First-principles data

r2SCAN run on wurtzite InSb (P63mc) finished: G-modulus = 22 GPa, E = 57 GPa; vs lab value: InSb (F-43m): shear modulus 23 GPa (isotropic average); InSb (zincblende, F-43m): Young's modulus 61.9 GPa (isotropic polycrystal average)
r²SCAN+rVV10 run on orthorhombic Rb₃I₂Br (Immm) finished: G-modulus = 6 GPa, E = 17 GPa
r²SCAN+rVV10 run on cubic LiCu₃TiTe₄ (P-43m) finished: G-modulus = 17 GPa, E = 44 GPa
r2SCAN run on Ti2Rh (I4/mmm) finished: G-modulus = 91 GPa, E = 233 GPa
r2SCAN run on tetragonal Zr₄NiP (P4/nbm) finished: G-modulus = 38 GPa, E = 103 GPa
r2SCAN run on hexagonal Hf₅BSb₃ (P6₃/mcm) finished: G-modulus = 80 GPa, E = 200 GPa
r2SCAN run on BaSe2S (P21) finished: G-modulus = 22 GPa, E = 55 GPa
r2SCAN run on monoclinic Ti₅NbC₃ (C2/m) finished: G-modulus = 51 GPa, E = 138 GPa
r²SCAN+rVV10 run on X2-Lu₂SiO₅ (C2/c) finished: G-modulus = 69 GPa, E = 169 GPa; vs lab value: shear modulus 71 GPa (polycrystal, 295 K, impulse excitation), Young's modulus 176 GPa (polycrystal, 295 K, impulse excitation)
r²SCAN+rVV10 run on monoclinic WTe₄Cl₆ (C2/c) finished: G-modulus = 5 GPa, E = 14 GPa
LDA run on hexagonal NbSi₂ finished: G-modulus = 153 GPa, E = 362 GPa; vs lab value: shear modulus 153.2 GPa (single crystal, resonant ultrasound spectroscopy), Young's modulus 362.8 GPa (single crystal, resonant ultrasound spectroscopy)
r2SCAN run on BaCu2Ga (R-3m) finished: G-modulus = 23 GPa, E = 60 GPa
r²SCAN+U run on chervetite (Pb₂V₂O₇) finished: G-modulus = 20 GPa, E = 53 GPa
r²SCAN+rVV10 run on rhombohedral Sc₂AsTe (R-3m) finished: G-modulus = 53 GPa, E = 131 GPa
r2SCAN run on Mo3B2 (P4/mbm) finished: G-modulus = 186 GPa, E = 467 GPa
r2SCAN run on hexagonal Zr₂SiN (P6₃/mmc) finished: G-modulus = 88 GPa, E = 225 GPa
r2SCAN run on PtGaSn (F-43m) finished: G-modulus = 28 GPa, E = 78 GPa
r²SCAN+rVV10 run on rhombohedral LaGaTe₂ (R-3m) finished: G-modulus = 20 GPa, E = 50 GPa
r2SCAN run on CaNiSi (P4/nmm) finished: G-modulus = 43 GPa, E = 105 GPa
r2SCAN run on cubic La₃Tl (Pm-3m) finished: G-modulus = 21 GPa, E = 53 GPa
r2SCAN run on tetragonal AcNbO₄ (I4₁/a) finished: G-modulus = 36 GPa, E = 98 GPa
r2SCAN run on TaW3 (Immm) finished: G-modulus = 131 GPa, E = 341 GPa
r²SCAN+D4 run on trigonal Pt₂Bi₃Te (P-3m1) finished: G-modulus = 21 GPa, E = 55 GPa
r2SCAN run on monoclinic UHfNb₂C₄ (P2/m) finished: G-modulus = 155 GPa, E = 389 GPa
r2SCAN run on Be7Al8ReSi8N24 (P1) finished: G-modulus = 138 GPa, E = 342 GPa
r2SCAN run on Hf2ZrN (Cmmm) finished: G-modulus = 81 GPa, E = 204 GPa
r2SCAN run on TcCd8Zn7Si16P32 (C2) finished: G-modulus = 49 GPa, E = 123 GPa
r2SCAN run on tetragonal AgAu₅Ge (P4/mmm) finished: G-modulus = 19 GPa, E = 54 GPa
PBEsol run on trigonal Co₇Ni₂ (P-31m) finished: G-modulus = 117 GPa, E = 302 GPa
r2SCAN run on CuAl15Sn8O32 (P1) finished: G-modulus = 36 GPa, E = 93 GPa
r²SCAN+rVV10 run on In₂Te₅(II) (C2/c) finished: G-modulus = 11 GPa, E = 28 GPa
r²SCAN+rVV10 run on triclinic RuHg₇As₁₆ (P1) finished: G-modulus = 12 GPa, E = 33 GPa